## Os5 Sc1 Ta3 Zr1 in R3m, #160
r2SCAN meta-GGA results
volume: 16.2 Å³ per atom

## Al2 Be1 N4 Si1(010) surface in Pmn2$_1$, #31
r2SCAN meta-GGA results
surface energy: 2.40 J/m²

## Ti15MnC13 in R3m
GGA-PBEsol results
magnetic moment: 0.00 μB per atom

## B1 GdN
r2SCAN meta-GGA results
volume: 15.4 Å³ per atom
measured: volume 15.62 Å³/atom (diffraction)